DFT results

Q: What does r2SCAN+U give for MnNb<sub>2</sub>O<sub>6</sub> (manganese niobate) (#136)?
A: The ρ<sub>calc</sub> is 5.27 g/cc and the formation energy with respect to competing phases is 39 meV/atom.
Experimentally, MnNb2O6 (columbite, Pbcn) has a density of 5.316 g/cm³ (X-ray density).

Q: What does AMSET without the carriers' screening of phonons (r2SCAN's bands fitted to HSE06's, with spin-orbit coupling) give for Ge<sub>2</sub>SeS (#26) (temperature: 900, bands: hse06, carriers: electrons, doping: 19)?
A: The electron mobility at 900 K (AMSET) is 14 cm²/(V s), the second-best-axis μ<sub>n</sub> at 900 K computed with AMSET is 13 cm²/(V s), the relative contribution of polar optical phonons to electron scattering in the pure crystal at 900 K is 82 %, the inverse electron lifetime due to polar phonons in the impurity-free crystal at 900 K is 176.9 per ps, the μ<sub>e</sub> (n = 10¹⁹ cm⁻³, 900 K, AMSET) is 13 cm²/(V s) and the electrical conductivity σ calculated with AMSET for 10¹⁹ cm⁻³ electron doping at 900 K is 21 S/cm.

Q: What does Meep, on r2SCAN give for LiRu2Os3B9 (P-62m)?
A: The wire-grid PER at 248 nm is 33.3 dB and the wire-grid polarizer transmittance at 248 nm is 46 %.

Task: estimate the linear response in r2SCAN result for LuMoC2 (P63/mmc).
Answer: dimensionless e-ph coupling constant 1.15

Q: What does r2SCAN+U give for AgCu<sub>4</sub>Ta<sub>3</sub>O<sub>12</sub> (#2)?
A: The max. atomic moment is 0.77 μ_B, the spontaneous magnetization is 0.00 T and the min(E<sub>non</sub>-FM) − E<sub>FM</sub> is -4 meV per magnetic atom.

Task: estimate the Ziman's formula (on r2SCAN's electron-phonon coupling, with PBEsol's spin-orbit correction) result for MgHf<sub>3</sub>N<sub>4</sub> (#221) (spin-orbit: if heavy).
Answer: relative increase in electron-phonon resistivity with temperature at 300 K in r²SCAN (spin-orbit correction included, if any) 0.424 % per K

Task: estimate the DFT-r2SCAN result for KSb (#62).
Answer: formation energy from the elements -0.54 eV per atom
When KSb (P21/c) is measured, the formation enthalpy is -83 kJ/mol (298 K, thermochemical tables).

Task: estimate the DFT-r2SCAN result for WSi2 (P6222).
Answer: average volume per atom 13.4 Å³ per atom
As measured, WSi2 (I4/mmm) has a volume of 13.48 Å³/atom (diffraction).

Task: estimate the DFT-r2SCAN result for Au2AlRhO4 (P-3m1).
Answer: formation energy from the elements -1.36 eV per atom

Task: estimate the r2SCAN+rVV10 result for InGe<sub>2</sub>P (#31).
Answer: ρ<sub>calc</sub> 5.03 g/cc, formation energy with respect to competing phases 38 meV/atom and atomisation energy per atom 3.72 eV per atom

Task: estimate the DFT-r2SCAN result for YBi (yttrium bismuthide) (#187).
Answer: calculated bandgap 0.00 eV
In the lab, YBi (Fm-3m) shows a band gap of 0 eV (metallic, no gap).

Task: estimate the r2SCAN+rVV10 result for the (0001) surface plane of WSe<sub>2</sub> (tungsten diselenide) (#194).
Answer: ionisation energy 5.22 eV
Experimentally, it has an ionisation energy of 5.3 eV ((0001) face, photoemission).

Task: estimate the DFT-r2SCAN result for Fe<sub>7</sub>TaO<sub>12</sub> (#1).
Answer: shear elastic modulus 74 GPa and Young's modulus (Y) 196 GPa

Q: What does r2SCAN+U+rVV10 give for ZnCo<sub>2</sub>O<sub>4</sub> (zinc cobaltite) (#227)?
A: The average volume per atom is 9.3 Å³ per atom.

Q: What does DFT-PBEsol give for Zr<sub>6</sub>MnCo<sub>12</sub>ZnAl<sub>6</sub> (#148) (remark: the magnetic order is undecided)?
A: The max. atomic moment is 3.05 μ_B, the spontaneous magnetization is 0.10 T, the absolute value of the spin polarization at E<sub>F</sub> is 46 % and the min(E<sub>non</sub>-FM) − E<sub>FM</sub> is 2 meV per magnetic atom.

Task: estimate the DFT-r2SCAN result for Ca<sub>3</sub>SiO (#62).
Answer: formation energy from the elements -1.64 eV per atom

Q: What does DFT-r2SCAN give for stannite-type CuZn<sub>2</sub>GaSe<sub>4</sub>?
A: The average volume per atom is 22.3 Å³ per atom.

Task: estimate the DFT-r2SCAN result for TiV<sub>2</sub>N<sub>3</sub> (#166).
Answer: formation energy from the elements -1.42 eV per atom

Task: estimate the DFT-r2SCAN result for NaLiYScSeS<sub>3</sub> (#160).
Answer: calculated bandgap 1.86 eV

Task: estimate the r2SCAN, for the best-conducting or the mean polarisation result for NbSe<sub>5</sub> (#63) (remark: above a zero of ε1 at 2.06 eV that is too damped to count).
Answer: lowest plasmon energy ħω_p (highest-conductivity or averaged polarization) 7.59 eV

Task: estimate the r2SCAN+U result for Li<sub>2</sub>ZrMoO<sub>6</sub> (#146).
Answer: incompressibility 110 GPa

Task: estimate the r2SCAN+rVV10 result for Si<sub>3</sub>C<sub>2</sub> (#141).
Answer: formation energy from the elements 0.01 eV per atom

Q: What does DD-RSH-CAM with spin-orbit coupling give for MgGa<sub>2</sub>GeN<sub>4</sub> (#31)?
A: The calculated DD-RSH-CAM E<sub>g</sub>(min. direct) − E<sub>g</sub>(fundamental) is 0.00 eV.

Task: estimate the r2SCAN+U result for LuTiO3 (Pnma).
Answer: formation energy from the elements -3.56 eV per atom

Task: estimate the Meep, on r2SCAN with the gap of HSE06 result for MnCoSi<sub>4</sub> (#142).
Answer: wire-grid PER at 365 nm 51.7 dB and wire-grid polarizer transmittance at 365 nm 59 %

Q: What does strained cells' stresses (r2SCAN) give for AgScSe<sub>2</sub> (#166) (temperature: 300, bands: hse06, carriers: holes, doping: 19)?
A: The longitudinal elastic constant c<sub>l</sub> (input to AMSET) is 91 GPa.

Q: What does r2SCAN with spin-orbit coupling give for Ru<sub>3</sub>Ge<sub>4</sub>As<sub>3</sub> (#229)?
A: The signed inversion gap at the r2SCAN level (positive if normal, negative if inverted) is 0.66 eV.

Q: What does r2SCAN+rVV10 give for Ga<sub>3</sub>Al<sub>6</sub>Sb<sub>5</sub>As<sub>4</sub> (#44)?
A: The formation energy from the elements is -0.36 eV per atom.

Task: estimate the DFT-HSE06 result for Cs<sub>2</sub>Al<sub>2</sub>GeTeO<sub>9</sub> (#11).
Answer: formation energy from the elements -2.09 eV per atom

Q: What does DFT-r2SCAN give for Sr<sub>2</sub>Pb<sub>3</sub>Si<sub>3</sub>O<sub>11</sub> (#174)?
A: The formation energy from the elements is -2.62 eV per atom.

Q: What does DFT-r2SCAN give for K<sub>2</sub>Sb (#166) (spin polarisation off)?
A: The calculated bandgap is 0.32 eV.

Task: estimate the DFT-r2SCAN result for the (201) CoSbSe surface (#198) (spin polarisation off).
Answer: surface energy 0.99 J m⁻²